DFT-PBE predicts that ordered Sr₀.₅Ca₀.₅CuO₂ (I4/mmm) (+1% biaxial strain in the (001) plane) has a volume of 13 Å3/atom.
DFT-PBE predicts that ordered Cd₀.₅Hg₀.₅S (Pmm2) (-2% biaxial strain in the (100) plane) has a lattice constant a of 4.307 Å, a b lattice parameter of 4.139 Å, a unit cell dimension c of 17.50 Å, a mass density of 6.021 g/cc, a ⟨d_NN⟩ of 2.561 Å and a minimum first-shell distance around Cd of 2.550 Å.
DFT-PBEsol gives Ba2ZrRuO6 (Fm-3m) a net spin moment of 0.2 μB/atom.
PBE0@PBE predicts that WSSe (R3m) has a calculated E_gap of 1.9 eV. Experimentally, WSSe (R3m) has an optical gap of 1.77 eV (film, 1 layer, 295 K, micro-photoluminescence peak).
rev-vdW-DF2 gives ZnCdPbO3 (P4mm) (at 6 GPa) a D(E) averaged from about 0.4 eV below to about 0.4 eV above E_F of 0.091 states/eV per atom.
DFT-PBEsol gives cubic CsGeCl3 (Pm-3m) a lowest zone-center optical phonon frequency (negative if imaginary) of -78.18 cm-1.
DFT-PBEsol gives cubic perovskite SrNbO3 (Pm-3m) a longitudinal sound velocity v_l (polycrystalline) of 7.210 km/s, a polycrystalline shear wave velocity of 3.828 km/s and an elastic Debye temperature θ_D of 542.0 K.
PET-MAD-S 1.6 (machine-learned potential) gives alpha-gallium(III) oxide (R3̄c) (+3% biaxial strain in the (0001) plane) a volume of 10 Å3/atom. As measured, unstrained Ga2O3 (C2/m) has a volume of 10.44 Å³/atom (273 K, diffraction).
DFT (LDA) predicts that ordered Mg₀.₅Zn₀.₅O (P4̄m2) (+1% biaxial strain in the (001) plane) has a volume of 11 Å3/atom.
DFT-PBE predicts that CrTe (Fm-3m) has a volume of 23 Å3/atom. Measurements on CrTe (P63/mmc) find a volume of 21.31 Å³/atom (diffraction).
DFT-PBEsol gives LaYAl₂O₆ (I4̄2m) a mass density of 6.021 g/cc, a ⟨d_NN⟩ of 1.993 Å, a lattice constant a of 5.257 Å, a unit cell dimension c of 7.538 Å and a mean distance between the yttrium site and the 4 closest atoms of 2.328 Å.
DFT-PBE gives FeNi2O4 (Fd-3m) (+1.5% biaxial strain in the (001) plane) (remark: doubtful) a D(E) averaged from about 0.4 eV below to about 0.4 eV above E_F of 0.813 states/eV per atom, an energy relative to the unstrained structure of 0.958 meV per atom and an average in-plane stress (tensile positive) of 1.568 GPa.